Calculated properties

DFT-r2SCAN run on La8PdTa6MoO32(001) surface (P1) finished: E_surf = 1.01 J/m²
DFT-HSE06 run on Sr16PdTi15O48 (Fm-3m) finished: calculated energy gap = 3.39 eV
DFT-r2SCAN run on CsPbSi2O4Cl (P-3m1) (remark: without spin-orbit coupling) finished: calculated energy gap = 0.00 eV
r2SCAN+rVV10 run on InSbO2F4 (P2/c) finished: V/N = 12.9 Å^3/atom
DFT-HSE06 run on InBrF2 (I41/amd) finished: calculated direct band gap = 4.26 eV
DFT (LDA) run on Mo4Be3B5(10-12) surface (P63/mmc) finished: E_surf = 3.10 J/m²
DFT-r2SCAN run on Ca9Ge2S8 (P2), (001) surface finished: E_surf = 0.50 J/m²
DFT-r2SCAN run on NaY3Sc4Si3Te (P4/nmm) finished: shear modulus = 40 GPa, Young's modulus = 99 GPa
DFT-r2SCAN run on SrNd3Os4Si12(213) surface (Imm2) finished: E_surf = 1.44 J/m²
r2SCAN+rVV10 run on Cs2RbCuWSeS4 (P21/m) finished: mass density = 4.03 g cm⁻³, formation energy with respect to competing phases = 36 meV/atom, cohesion energy = 4.05 eV per atom
r2SCAN+rVV10 run on PbCd14Te16 (P-42m) finished: net magnetic moment μ = 0.00 μB per atom
r2SCAN+rVV10 run on AuRuTe4(111) surface (P2/m) finished: vacuum work function = 4.99 eV
r2SCAN+rVV10 run on Cd10P2O4S9F4 (I-4) finished: V/N = 20.8 Å^3/atom
r2SCAN+rVV10 run on Sn(OH)F (P212121) finished: V/N = 13.8 Å^3/atom
DFT-HSE06 run on tellurium(VI) oxide (TeO3) (Cmcm) finished: calculated direct band gap = 2.76 eV, calculated fundamental gap including spin–orbit effects = 2.76 eV [observed: TeO3 (R-3c): band gap 3.1 eV (reanalysis of a published diffuse reflectance spectrum)]
DFT-HSE06 run on Sc4Hf3O12 (R-3) finished: V/N = 11.6 Å^3/atom
DFT-r2SCAN run on YAg6F12 (R-3) finished: V/N = 15.3 Å^3/atom
DFT-r2SCAN run on Zn2GaPN4 (I-4), (102) surface finished: E_surf = 2.12 J/m²
DFT-r2SCAN run on Mn6Zn2BN (Fm-3m) finished: net magnetic moment μ = 0.00 μB per atom
DFT-r2SCAN run on NiRu15Si16 (Fm-3m), Ni as a dilute alloying solute (remark: with the Ni on Si) finished: impurity solution enthalpy = -0.53 eV, dopant solution energy at the solubility limit = -0.25 eV, ΔV per solute atom = -1.3 Å3
DFT-r2SCAN run on Al5O6(AsO4) (P1), neutral point defect V_O finished: net moment change per monovacancy (ΔM_vac) = 0.00 Bohr magnetons
DFT-r2SCAN run on Zr2O(AsO4)2 (C2/m) finished: mass density = 4.26 g cm⁻³, formation energy with respect to competing phases = -18 meV/atom, cohesion energy = 5.71 eV per atom
DFT-r2SCAN run on LiMg4Pd2Pt4Tl (P4/nmm) finished: net magnetic moment μ = 0.00 μB per atom
r2SCAN+rVV10 run on CsScSe2 (R-3m) finished: V/N = 28.7 Å^3/atom